Computed values

## MgZn4SeTe4 (Imm2)
HSE06 results
computed direct band gap: 2.257 eV

## GaSnSbTe4 (R3m)
HSE06 results
density of states N(E) averaged over approximately E_F ± 0.2 eV: 0.255 states/eV per atom

## CaScCu2Pb2 (P-3m1)
r2SCAN results
remark: without LO-TO splitting
highest optical phonon frequency at Γ: 207 1/cm

## Ba3Cu2O5 (Immm)
PBEsol+DMFT results
computed band gap: 0.00 eV

## Mg2CdZn2Te5 (I-4m2)
PBEsol results
wavenumber of the lowest-lying optical phonon at the Brillouin zone centre (negative if imaginary): 32.76 1/cm
⟨ε_∞⟩: 7.457
lattice thermal conductivity at 300 K, averaged over x, y and z: 5.386 W m⁻¹ K⁻¹
lattice thermal conductivity κ_⊥ (normal to c) at 300 K: 6.258 W m⁻¹ K⁻¹
isotopically pure lattice thermal conductivity κ_pure at 300 K, averaged over x, y and z: 5.513 W m⁻¹ K⁻¹
isotropically averaged refractive index n(λ → ∞): 2.731

## HfZrNi4Cu6 (Immm)
r2SCAN results
density of states N(E) averaged over approximately E_F ± 0.4 eV: 0.550 states/eV per atom
highest Γ-point phonon frequency of the simulation cell: 366.8 1/cm
E_mix (ref. ZrNi2Cu3 and HfNi2Cu3, both P6/mmm): 0.197 meV/atom

## BaZn2Al2 (P4/mmm)
PBEsol results
wavenumber of the lowest-lying optical phonon at the Brillouin zone centre (negative if imaginary): 117.8 1/cm
e-ph resistivity at 300 K (I ∥ ab): 19.31 μΩ·cm
phonon resistivity ρ_ph parallel to c at T = 300 K: 27.58 μΩ·cm
total EPC strength λ: 0.460
electron mean free path at 300 K: 7.520 nm

## TaTe2H (R3m)
LDA results
computed band gap: 1.19 eV

## K3H2F (Immm)
HSE06 results
v_t (polycrystal): 2.703 km/s
elastic-constant Debye temperature T_D: 320.6 K

## SrIrFeGe2 (I-4m2)
PBEsol results
average volume per atom: 17.9 Å³ per atom

## AgGa2Zn5 (C2/m), lattice fixed to that of AgGa2Al5
PBEsol results
average nearest-neighbor distance ⟨d_NN⟩: 2.842 Å
mean bond length between the Zn site and its 12 nearest neighbours: 2.855 Å

## Li2AuSi (F-43m)
r2SCAN results
total EPC strength λ: 0.454
electron mean free path at 300 K: 10.65 nm

## IrRh2Ga3 (P4/mmm)
PET-OMat-S (machine-learned potential) results
B_0: 187 GPa

## BeZn5SSe5 (Pm)
MACE-MPA-0+D3(BJ) (machine-learned potential) results
heat of formation: -0.71 eV/atom

## TiCoS2 (P-31m)
HSE06 results
maximum local spin moment: 1.934 Bohr magnetons

## Ba2PdCu (R3m)
HSE06 results
computed band gap: 0.00 eV

## Mg3ZnO4 (Imm2), at 4 GPa
HSE06 results
computed direct band gap: 4.708 eV

## MgCd4SSe4 (R3m), lattice fixed to that of MgZn4SSe4
PET-OMAD-S (machine-learned potential) results
remark: without LO-TO splitting
highest optical phonon frequency at Γ: 385 1/cm

## PdSb2 (Pnnm)
LDA results
average volume per atom: 23.3 Å³ per atom
measured: PdSb2 (Pa-3): volume = 22.51 Å³/atom (diffraction)

## La3AuGa2 (P4/mmm)
HSE12 results
average volume per atom: 27.0 Å³ per atom

## chalcostibite CuSbS2, +1.5% [100] uniaxial strain
PBEsol results
wavenumber of the lowest-lying optical phonon at the Brillouin zone centre (negative if imaginary): 32.11 1/cm
lattice thermal conductivity at 300 K, averaged over x, y and z: 3.120 W m⁻¹ K⁻¹
isotopically pure lattice thermal conductivity κ_pure at 300 K, averaged over x, y and z: 3.131 W m⁻¹ K⁻¹
measured: unstrained CuSbS2 (Pnma): thermal conductivity = 1.5 W/(m K) (300 K)

## K2CdThTe3S (Pm)
HSE06 results
remark: doubtful: it includes the strain energy of another functional's geometry
E_mix (ref. K2CdThTe4 and K2CdThS4, both P2/m): 0.248 meV/atom

## BeHg4SSe4 (R3m)
optB86b-vdW results
computed band gap: 0.00 eV

## ordered Pd4Te0.5S0.5 (P-4)
r2SCAN results
remark: without LO-TO splitting
highest optical phonon frequency at Γ: 268 1/cm

## Hf3ZrV2N6 (P-6m2), lattice fixed to that of Hf3ZrNb2N6
PBEsol results
electron-phonon resistivity at 300 K: 114.2 μΩ·cm

## Cd4SSeTe2 (R3m), -0.5% biaxial strain in the (0001) plane
PBEsol results
remark: without LO-TO splitting
highest optical phonon frequency at Γ: 265 1/cm

## ordered Mg0.5Zn0.5S (I-42d)
r2SCAN+D3(BJ) results
⟨ε_∞⟩: 4.512
isotropically averaged refractive index n(λ → ∞): 2.124
optical anisotropy Δn (n_e − n_o): 0.015

## HfZr5Ga3N3 (Cm)
PBEsol results
heat of formation: -1.25 eV/atom

## SnGeSi2O8 (Cmmm)
LDA results
hole conductivity effective mass (directional harmonic mean): 1.320 m_0

## MoAu2 (Fd-3m)
LDA results
heat of formation: 0.75 eV/atom

## Na2LiVS2Se2 (P2)
PBEsol results
average electron effective mass: 2.19 m_0

## hexagonal BaBr2 (P-62m), +3% uniaxial strain along [1-100]
TM results
average volume per atom: 33.6 Å³ per atom
measured: unstrained BaBr2 (Pnma): volume = 33.90 Å³/atom (diffraction)